Calculations on the (11-20) surface of rhombohedral ScInN$_{2}$ (space group R-3m, rhombohedral) (6.5 Å film) with DFT-PBEsol yield a calculated smallest direct gap of 0.406 eV. With PBE0@PBE, we obtain for the (010) surface of m-zirconium oxide (10.4 Å film) a calculated band gap of 4.13 eV. Experiment gives bulk ZrO2 (P21/c) a band gap of 5.3 eV. With SevenNet-l3i5 (machine-learned potential), we obtain for the point defect Cu$_{\mathrm{Zn}}$ (site 2 of 5) in trigonal HgZn$_{5}$SeTe$_{5}$ (space group P3m1, trigonal) (1 in 15) a substitution energy of 0.96 eV. Calculations on Ta2W2CN3 (space group Fmm2) with DFT-PBEsol yield a mean distance from C to its 6 nearest neighbours of 2.199 Å.